DFT-PBEsol gives the (100) surface of TaMo2 (space group Fmmm) (4.8 Å film) a calculated energy gap of 0.00 eV.

DFT-PBEsol gives the (11-20) surface of trigonal TlAlPAs (space group P3m1, trigonal) (6.2 Å slab) a calculated energy gap of 0.46 eV.

DFT-PBEsol predicts that the (110) surface of chalcopyrite CuInTe$_{2}$ (8.7 Å slab) has a calculated energy gap of 0.78 eV. In experiments on bulk CuInTe2 (I-42d), the band gap is 0.97 eV (single crystal, 293 K, absorption edge from transmission and reflection).

DFT-PBEsol predicts that the (11-20) surface of In2CS (space group R3m) (7.7 Å film) has a calculated energy gap of 0.54 eV.

SCAN predicts that InSbGaAl2As5 (space group Cm) has a calculated energy gap of 0.42 eV.

DFT-PBE predicts that the (110) surface of zinc-blende SiGe (space group F-43m, cubic) (d$_{slab}$ = 9.8 Å, hydrogen termination) has a calculated energy gap of 1.21 eV. In the lab, Si0.5Ge0.5 (alloy, amorphous) shows an optical gap of 1.45 eV (film, hydrogenated a-Si,Ge:H, about 50 at.% Ge, glow discharge, Tauc plot).

GLLB-SC gives the (010) surface of orthorhombic CdZnSSe (space group Pmc2$_{1}$, orthorhombic) (21.1 Å slab) a calculated energy gap of 2.39 eV. In experiments on Cd0.5Zn0.5S0.5Se0.5 (wurtzite, P63mc), the band gap is 2.45 eV (film, 300 K, optical transmission).

PBE+D3(BJ) gives CdI2 (space group R3m) a calculated energy gap of 2.23 eV. Experiment gives CdI2 (P63mc) a band gap of 3.2 eV (an indirect gap, at an unstated temperature, by optical absorption, on a single crystal).

HSE06@PBE predicts that a 2D form of monoclinic SnPtS$_{4}$ (space group P2/m, monoclinic) (2-layer-thick film) has a calculated energy gap of 2.03 eV.

HSE06@PBE predicts that trigonal CsRbNa$_{2}$Be$_{2}$F$_{8}$ (space group P3, trigonal) has a calculated energy gap of 8.40 eV.

DFT-PBE predicts that the (001) surface of orthorhombic Hf$_{2}$ZrC$_{3}$ (space group Immm, orthorhombic) (9.8 Å slab) has a calculated energy gap of 0.00 eV.

HSE06+D3(BJ) gives the (111) surface of cubic Ag2O (space group Pn-3m) (8.2 Å film) a calculated energy gap of 1.54 eV. In experiments on bulk Ag2O (Pn-3m), the band gap is 1.2 eV.

PBE+D3(BJ) gives a sheet of V2O2ClBr (space group Pmm2) (1 layer) a calculated energy gap of 0.00 eV.

hybrid DFT (HSE06) predicts that the (11-20) surface of Sr2PH (space group P3m1) (8.8 Å film) has a calculated energy gap of 1.88 eV.

r2SCAN+rVV10 gives Sc8InGaAl2N12 (space group P-1) a calculated energy gap of 1.14 eV.

DFT (LDA) gives tetragonal CaPd$_{2}$As$_{2}$ (space group I4/mmm, tetragonal) a calculated energy gap of 0.00 eV. When it is measured, the band gap is 0 eV (a metal, no gap).

HSE06@PBE gives GaP a calculated energy gap of 2.24 eV. Experimentally, GaP (F-43m) has a band gap of 2.3 eV (zinc-blende, indirect).

PBE+D3(BJ) predicts that a sheet of ZnSiS3 (space group R3m) (2 layers) has a calculated energy gap of 0.00 eV.

HSE06@PBE gives a sheet of Hf3Zr2S10 (space group C2/m) (1 layer) a calculated energy gap of 2.20 eV.

HSE06@PBE gives the (11-20) surface of rhombohedral CsICl$_{2}$ (space group R-3m, rhombohedral) (9.0 Å slab) a calculated energy gap of 3.18 eV.

DFT (LDA) gives rhombohedral MgCdS$_{2}$ (space group R3m, rhombohedral) a calculated energy gap of 1.57 eV.

PBE0@PBE predicts that a 2D form of monoclinic InGa$_{2}$Se$_{2}$S (space group Cm, monoclinic) (2-layer-thick film) has a calculated energy gap of 2.83 eV.

HSEsol gives a 2D form of alpha-SnSe (space group Pnma, orthorhombic) (1-layer slab) a calculated energy gap of 1.35 eV. Measurements on SnSe (alpha phase monolayer, staggered black-phosphorus type, Pnma) find a band gap of 2.12 eV (monolayer, film, 4.2 K, scanning tunneling spectroscopy).

r2SCAN+D3(BJ) gives hexagonal delafossite ScCuO$_{2}$ a calculated energy gap of 2.57 eV. Experiment gives ScCuO2 (phase not stated) an optical gap of 3.3 eV.